DFT results

Q: What does DFT-PBEsol give for TiSiO₄ [#150]?
A: The lattice constant a is 5.296 Å and the unit-cell edge length c is 9.268 Å.

Task: estimate the DFT-PBE result for Zn₃SO₂ [#36].
Answer: lattice constant a 10.44 Å, lattice parameter b 5.970 Å, unit-cell edge length c 5.619 Å, density 4.936 g/cm3, average nearest-neighbor distance 2.071 Å and min. internuclear distance 2.017 Å

Task: estimate the DFT (LDA) result for akimotoite (MgSiO₃).
Answer: lattice constant a 4.705 Å, unit-cell edge length c 13.44 Å, density 3.883 g/cm3, average nearest-neighbor distance 1.801 Å and min. internuclear distance 1.757 Å
Measurements on it find a = 4.722, c = 13.56 Å (ilmenite, hexagonal setting, powder X-ray diffraction) and a density of 3.81 g/cm³ (ilmenite type, from unit cell).

Task: estimate the DFT-PBE result for PtBi₂ [#157].
Answer: lattice constant a 6.672 Å and unit-cell edge length c 6.327 Å
Measurements on it find a = 6.571, c = 6.171 Å (trigonal layered, noncentrosymmetric P31m, single crystal, single-crystal X-ray diffraction).

Q: What does DFT-PBE give for tin on the arsenic site in Al₂PAs [#156] (1 out of 9)?
A: The lattice constant a is 3.975 Å, the unit-cell edge length c is 6.588 Å, the mean distance between the dopant and its 4 nearest neighbours is 2.612 Å and the relative change in volume per atom is 1.461 %.

Q: What does DFT-PBEsol give for InGaP₂ [#8]?
A: The lattice constant a is 6.925 Å, the lattice parameter b is 3.998 Å, the unit-cell edge length c is 6.954 Å, the density is 4.508 g/cm3, the average nearest-neighbor distance is 2.402 Å and the average distance from P to its 4 nearest neighbors is 2.454 Å.

Q: What does PBE+D3(BJ) give for LiTi₃S₆ [#164]?
A: The lattice constant a is 3.364 Å and the unit-cell edge length c is 17.14 Å.

Task: estimate the r2SCAN+D3(BJ) result for NbW₂S₆ [#8].
Answer: lattice constant a 16.82 Å, lattice parameter b 3.231 Å, unit-cell edge length c 6.338 Å, density 6.592 g/cm3, average nearest-neighbor distance 2.409 Å and β angle of the conventional unit cell 107.2 °

Q: What does DFT-PBEsol give for zinc on the aluminum site in Ga₂AlPSb₂ [#156] (1 out of 4)?
A: The lattice constant a is 4.146 Å, the unit-cell edge length c is 10.35 Å, the mean distance between the dopant and its 4 nearest neighbours is 2.564 Å and the relative change in volume per atom is -0.990 %.

Task: estimate the DFT-PBE result for niobium on the titanium site (3-fold site) in Ti₃AlC₂ MAX phase (x_Nb = 16.7%).
Answer: lattice constant a 3.092 Å, unit-cell edge length c 18.67 Å, mean distance between the dopant and its 3 nearest neighbours 2.146 Å and relative change in volume per atom 0.876 %

Task: estimate the DFT-PBEsol result for cadmium on the lithium site (6-fold site) in α-Li₃N (1 out of 24).
Answer: lattice constant a 3.684 Å, unit-cell edge length c 3.867 Å, mean distance between the dopant and its 6 nearest neighbours 2.275 Å and relative change in volume per atom 4.810 %

Q: What does DFT-PBE give for PbSi₄C₅ [#160]?
A: The lattice constant a is 3.215 Å and the unit-cell edge length c is 40.03 Å.